Calculated properties

Within HSE06, tetragonal WCo₄Al₃ [I4/mmm] is found to have a net magnetic moment μ of 0.4 μ_B/atom.
Within WC, cubic Fe₃Ge [Fm3̄m] (+3% biaxial strain in the (110) plane, other dimensions held) is found to have a net magnetic moment μ of 1.5 μ_B/atom. When unstrained Fe3Ge (Fm-3m) is measured, the saturation moment per atom is 1.323 μB (saturation magnetisation).
monoclinic NaNiO₂ [P2₁/c] (+4.5% shear strain between [100] and [010]) was studied in vdW-DF-C09, where its net magnetic moment μ equals 0.2 μ_B/atom.
hexagonal MnPd₅ [P6̄2m] was studied in r²SCAN (remark: not the ground state), where its net magnetic moment μ equals 0.9 μ_B/atom.
Within vdW-DF-C09, tetragonal FeIr₃ [P4/mmm] is found to have a net magnetic moment μ of 0.0 μ_B/atom.
Within v2-sregTM, L10 MnPd [P4/mmm] (+3% uniaxial strain along [001], other dimensions held) is found to have a net magnetic moment μ of 0.0 μ_B/atom.
MnFe2Pd3 [P4/mmm] was studied in LDA (VWN) (remark: not the ground state), where its net magnetic moment μ equals 1.8 μ_B/atom.
Within HSE06, Heusler VRu₂Si (at 5 GPa) (remark: not the ground state) is found to have a net magnetic moment μ of 0.2 μ_B/atom.
Within HSE06, L12 Mn₃Ge [Pm3̄m] (-1% biaxial strain in the (001) plane) is found to have a net magnetic moment μ of 3.2 μ_B/atom. Experimentally, unstrained Mn3Ge (D0_22, I4/mmm) has a saturation moment per atom of 0.23 μB (298 K, composition Mn3.4Ge).
orthorhombic TiAg [Pmma] was studied in WC, where its net magnetic moment μ equals 0.5 μ_B/atom.
Within rev-vdW-DF2, tetragonal Fe₅Ni [P4/mmm] (+3% uniaxial strain along [001]) (remark: not the ground state) is found to have a net magnetic moment μ of 2.1 μ_B/atom.
Cr2Te3Se [P21] was studied in r²SCAN, where its net magnetic moment μ equals 1.0 μ_B/atom.
cubic CrTe₂ [Pa3̄] was studied in HSE06, where its net magnetic moment μ equals 1.3 μ_B/atom. As measured, CrTe2 (P-3m1) has a saturation moment per atom of 0.5667 μB.
half-Heusler MnCoTe was studied in HSE06, where its net magnetic moment μ equals 1.3 μ_B/atom.
Within PBEsol, Hf2VN3 [Immm] is found to have a net magnetic moment μ of 0.2 μ_B/atom.
Within HSE06, VCu3 [I4/mmm] (on the lattice of VNi3) is found to have a net magnetic moment μ of 0.6 μ_B/atom.